DFT results

NaHTe (space group P4/nmm, No. 129)
functional: r2SCAN+D3(BJ)
hole mass (harmonic mean over directions): 0.846 m_e
median energy of the optical transitions: 5.936 eV

SeF6 (space group Im-3m, No. 229), P = 6 GPa
functional: HSE06+D3
remark: doubtful
hole mass (harmonic mean over directions): 4.625 m_e

IrSbS (space group P21/c)
functional: TM
hole mass (harmonic mean over directions): 0.413 m_e

GaAlSb2 (space group P3m1, No. 156)
functional: DFT-PBEsol
remark: doubtful: the gap is so narrow that the bands may be inverted
hole mass (harmonic mean over directions): 0.092 m_e

ZnSiO3 (space group R32, No. 155), (0001)-plane biaxial strain: -1.5%, cell clamped out of plane
functional: DFT-PBEsol
remark: doubtful
hole mass (harmonic mean over directions): 1.256 m_e

Ti3Si4C7 (space group R3m)
functional: WC
hole mass (harmonic mean over directions): 0.780 m_e

Pb2ScTaO6 (space group Pmm2, No. 25)
functional: SCAN+rVV10
remark: doubtful
hole mass (harmonic mean over directions): 0.546 m_e

CdGa2GeAs4 (space group I-42m)
functional: r2SCAN-L
remark: doubtful: the gap is so narrow that the bands may be inverted
hole mass (harmonic mean over directions): 0.056 m_e

K4NiPtSe4 (space group Cm)
functional: DFT-PBEsol
remark: doubtful
hole mass (harmonic mean over directions): 4.707 m_e

Ba3SSe2 (space group Immm, No. 71), shear strain of +1.5% between the [001] and [100] directions
functional: GLLB-SC
hole mass (harmonic mean over directions): 0.616 m_e

Na3Ba3Sb2Bi (space group P-62m), +1.2% shear strain between [11-20] and [0001]
functional: DFT-PBEsol
hole mass (harmonic mean over directions): 0.203 m_e
energy relative to the unstrained cell: 0.366 meV/atom
shear stress: 0.287 GPa

C34H54Te2 (space group P-1, No. 2)
functional: rVV10
remark: doubtful: the cell isn't fully relaxed
hole mass (harmonic mean over directions): 1.685 m_e

Cs2H2SSe (space group P-1, No. 2), P = 1.5 GPa
functional: DFT-PBEsol
hole mass (harmonic mean over directions): 0.688 m_e
median energy of the optical transitions: 7.013 eV

BaCa5O6 (space group C2/m, No. 12), +1.5% isotropic strain within the (001) plane
functional: DFT (r2SCAN)
remark: doubtful
hole mass (harmonic mean over directions): 1.325 m_e

In2HfBr2I4 (space group C2/m, No. 12), +3% isotropic strain within the (100) plane
functional: DFT-PBEsol
remark: doubtful
hole mass (harmonic mean over directions): 0.743 m_e

CdAs2 (space group I4_122, No. 98), +1.6% isotropic strain within the (100) plane
functional: HLE17
remark: doubtful
hole mass (harmonic mean over directions): 0.288 m_e
experiment: unstrained CdAs2 (I4122): hole mass 0.094 m_e (along c, cyclotron resonance)